Simulation summary

crystal & symmetry & system & experiment & theory & remark & result \\
\hline
triclinic HgZnTe$_{2}$ & #1 & - & - & GW (G₀W₀@r2SCAN) & - & computed widest gap near the Fermi level 0.857 eV; computed gap between filled and empty levels 0.857 eV \\
rhombohedral RbScTl$_{2}$Cl$_{6}$ & #146 & Co$_\text{Tl}$ (site 1 of 2), 1 in 6 & - & HSE06 & - & computed widest gap near the Fermi level 2.382 eV; computed gap between filled and empty levels 2.382 eV; net spin moment of the cell 2 μB; largest spin moment on one atom 1.919 μB \\
monoclinic Ge$_{4}$SSe$_{3}$ & #6 & I$_\text{S}$ (site 1 of 2), 1 in 4 & GeS0.25Se0.75 (alloy, Pnma): band gap = 1.27 eV (nanostructure, diffuse reflectance) & HSE06 & - & computed widest gap near the Fermi level 1.068 eV; computed gap between filled and empty levels 0.000 eV \\
CrGaSe3 & P-1 & - & - & GW (G₀W₀@r2SCAN) & - & computed widest gap near the Fermi level 1.858 eV; computed gap between filled and empty levels 1.858 eV \\
hexagonal Cd$_{2}$HgS$_{3}$ & #186 & Sb$_\text{Cd}$ (site 2 of 2), 1 in 12 & - & r2SCAN & doubtful & computed widest gap near the Fermi level 0.815 eV \\
trigonal In$_{7}$GaSe$_{5}$S$_{3}$ & #156 & Al$_\text{In}$ (site 1 of 7), 4.76% Al & - & DD-r2SCANH & - & computed widest gap near the Fermi level 1.575 eV; computed gap between filled and empty levels 1.575 eV \\
monoclinic Ga$_{3}$Al$_{2}$P$_{2}$As$_{3}$ & #8 & Pb$_\text{Al}$ (site 2 of 2), 1 in 6 & - & HSE06 & - & computed widest gap near the Fermi level 1.366 eV; computed gap between filled and empty levels 0.000 eV \\
RaAg2SnSe4 & I222 & neutral Ra vacancy, 32-atom cell & - & r2SCAN & - & computed widest gap near the Fermi level 0.787 eV; computed gap between filled and empty levels 0.000 eV \\
trigonal TlHgGaF$_{6}$ & #149 & In$_\text{Tl}$, 12.5% In & - & PBEsol & - & computed widest gap near the Fermi level 1.831 eV; computed gap between filled and empty levels 1.831 eV \\
Al6P2As3Sb & Pmm2 & - & - & PBEsol & - & computed widest gap near the Fermi level 0.803 eV; computed gap between filled and empty levels 0.803 eV \\
LaY3O6 & R3 & neutral O vacancy (site 2 of 2), 30-atom cell & - & revPBE0 & - & computed widest gap near the Fermi level 3.342 eV; computed gap between filled and empty levels 2.633 eV \\
monoclinic SnSi$_{5}$N$_{8}$ & #6 & neutral v$_\text{Si}$ (site 2 of 5), 28-atom cell & - & HSE06 & - & computed widest gap near the Fermi level 3.149 eV; computed gap between filled and empty levels 3.149 eV \\
CuSiO3 & Pmma & Mo substituting for Si, 1 in 8 & undoped CuSiO3 (dehydrated dioptase, R-3): band gap = 3.52 eV (powder, 300 K, UV-VIS reflectance) & vdW-DF-cx+U & not the ground state; doubtful: the moment doesn't fit the electron count, so bands are partly filled on this k-mesh & computed widest gap near the Fermi level 0.761 eV; computed gap between filled and empty levels 0.000 eV \\
2H-CuAlO2 & P63/mmc & - & - & HSE06 & - & computed widest gap near the Fermi level 3.491 eV; computed gap between filled and empty levels 3.491 eV \\
K2NiF4-type Ca2SiO4 & I4/mmm & Sn substituting for Ca, 1 in 10 & - & DD-PBE0 & - & computed widest gap near the Fermi level 5.690 eV; computed gap between filled and empty levels 5.690 eV \\
CdZn5S5Se & Cm & neutral Zn vacancy (site 1 of 5), 36-atom cell & - & TASK & - & computed widest gap near the Fermi level 3.226 eV; computed gap between filled and empty levels 0.000 eV \\
rhombohedral Cd$_{7}$ZnS$_{7}$Te & #160 & - & - & EV93 & - & computed widest gap near the Fermi level 0.257 eV; computed gap between filled and empty levels 0.257 eV \\
wurtzite ZnO & - & - & band gap = 3.2 eV (bulk) & DD-r2SCANH & - & computed widest gap near the Fermi level 3.344 eV; computed gap between filled and empty levels 3.344 eV \\
orthorhombic Cs$_{4}$Cu$_{2}$SbBi & #38 & - & - & HLE16 & - & computed widest gap near the Fermi level 1.811 eV; computed gap between filled and empty levels 1.811 eV \\
tetragonal RbKLi$_{2}$Se$_{2}$ & #99 & As$_\text{Se}$ (site 2 of 2), 1 in 8 & - & HSE06 & doubtful: the cells may be in different spin or electronic states, so their differences needn't come from the stated change & computed widest gap near the Fermi level 1.582 eV; computed gap between filled and empty levels 0.823 eV \\
trigonal Mg$_{2}$Cd$_{3}$HgTe$_{6}$ & #156 & neutral v$_\text{Cd}$ (site 1 of 3), 36-atom cell & - & PBEsol & - & computed widest gap near the Fermi level 0.517 eV; computed gap between filled and empty levels 0.000 eV \\
triclinic KSnH & #2 & In$_\text{Sn}$, 1 in 12 & - & HSE06 & - & computed widest gap near the Fermi level 0.485 eV; computed gap between filled and empty levels 0.485 eV; net spin moment of the cell 1 μB; largest spin moment on one atom 0.137 μB \\
half-Heusler TiPtGe & #216 & Y$_\text{Ti}$, 1 in 8 & - & B3PW91 & - & computed widest gap near the Fermi level 1.307 eV; computed gap between filled and empty levels 0.000 eV \\
triclinic Rb$_{2}$AgAsS$_{4}$ & #2 & - & - & PBEsol & - & computed widest gap near the Fermi level 1.386 eV; computed gap between filled and empty levels 1.386 eV \\
monoclinic Sr$_{2}$ZnNSb & #11 & neutral Sr$_\text{Zn}$, 30-atom cell & - & HSE06 & - & computed widest gap near the Fermi level 0.948 eV; computed gap between filled and empty levels 0.948 eV \\
trigonal LaBSiO$_{5}$ & #144 & neutral v$_\text{O}$ (site 3 of 5), 24-atom cell & - & SG4 & - & computed widest gap near the Fermi level 3.702 eV; computed gap between filled and empty levels 3.702 eV \\
hexagonal Ga$_{2}$S$_{3}$ & #169 & Al$_\text{Ga}$ (site 2 of 2), 1 in 12 & undoped Ga2S3 (Cc): band gap = 2.8 eV & HSE06 & - & computed widest gap near the Fermi level 2.970 eV; computed gap between filled and empty levels 2.970 eV \\
orthorhombic HfGeO$_{4}$ & #65 & neutral v$_\text{Ge}$, 24-atom cell & - & HSE06@PBE & - & computed widest gap near the Fermi level 2.926 eV; computed gap between filled and empty levels 1.794 eV; net spin moment of the cell 4 μB; largest spin moment on one atom 0.639 μB \\
orthorhombic Zn$_{5}$Se$_{2}$Te$_{3}$ & #44 & neutral Te$_\text{Se}$, 30-atom cell & - & HSE06 & - & computed widest gap near the Fermi level 1.991 eV; computed gap between filled and empty levels 1.991 eV \\
beta-ZnMoO$_{4}$ & - & Sn$_\text{Mo}$, 1 in 4 & undoped ZnMoO4 (wolframite, P2/c): band gap = 3.22 eV & LDA & doubtful & computed widest gap near the Fermi level 2.302 eV \\
Zr2SnS6 & P-3m1 & Te substituting for S (site 3 of 3), 1 in 24 & - & r2SCAN+D3(BJ) & - & computed widest gap near the Fermi level 0.723 eV; computed gap between filled and empty levels 0.723 eV \\
In2GaAl3As6 & P3m1 & Ge substituting for In (site 2 of 2), 1 in 8 & - & HSE06 & doubtful & computed widest gap near the Fermi level 0.612 eV; net spin moment of the cell 0.000 μB; largest spin moment on one atom 0.000 μB \\